compound, space group, system, functional, volume [Å³ per atom], experiment
Cs2NaNbOF5, I4mm, -, DFT-PBEsol, 16.9, -
Sc2GaN3, Amm2, -, DFT-PBEsol, 12.5, -
ordered Mg0.375Hg0.625S, R3m, at 1 GPa, PET-OMAD-S (machine-learned potential), 23.8, -
tristrontium tungstate, Fm-3m, at 3 GPa, DFT-PBEsol, 14.8, -
Mg3Hg4Se7, R3m, -, PET-MAD-S 1.6 (machine-learned potential), 28.3, -
PbHgSeTe, R3m, -, PET-OMat-S (machine-learned potential), 38.4, -
MnO3Cl, Cmc21, at 6 GPa, rVV10, 13.7, -
CdCoFe14, Cmmm, +1.2% biaxial strain in the (001) plane, DFT-PBEsol, 11.6, -
PdCo4Sc5, P4/mmm, -2% biaxial strain in the (001) plane, MACE-MPA-0 (machine-learned potential), 15.5, -
IrCo3Ag, R3m, -, SevenNet-l3i5 (machine-learned potential), 13.3, -
VNbB2, P21/m, P21/m order with 60% unlike pairs, PET-OMat-S (machine-learned potential), 10.5, -
CuAu2As, P4/mmm, -, MS0, 15.9, -
MgLa2SiO6, R-3, -1.2% biaxial strain in the (0001) plane, DFT-HSE06, 10.8, -
IrTi2Ge2, P4/mbm, -, MACE-MPA-0 (machine-learned potential), 15.4, -
In6NSb2PAs2, Cm, +2.4% biaxial strain in the (001) plane, DFT-PBEsol, 27.5, -
C6NH6Br3, P21/m, -1% biaxial strain in the (001) plane, r2SCAN+D3(BJ), 13.5, "unstrained C6NH6Br3 (P21/m): volume 14.00 Å³/atom (133 K, diffraction)"
AlIrZrBe, P-43m, -, LAK, 15.3, -
Mo2Sr2NO5, P4/mmm, -, DFT-PBEsol, 12.3, -
NbTa2Hf9O3, P-3m1, -2.25% uniaxial strain along [0001], PET-OMat-S (machine-learned potential), 17.4, -
InGa2AgSc4, R-3m, at 12 GPa, MACE-MPA-0 (machine-learned potential), 17.9, -
ordered CuInTe1.5S0.5, C2, +1.6% uniaxial strain along [001], PET-OMat-S (machine-learned potential), 28.6, -
UBa2Na2O2S4, P-1, +1.5% biaxial strain in the (001) plane, PET-OMat-S (machine-learned potential), 24.4, "unstrained UBa2Na2O2S4 (P-1): volume 22.92 Å³/atom (100 K, diffraction)"
PtNi4Al5, P4/m, -3% biaxial strain in the (001) plane, DFT-r2SCAN, 12.2, -
BiGaO4, Cmmm, -, MACE-MPA-0 (machine-learned potential), 12.4, -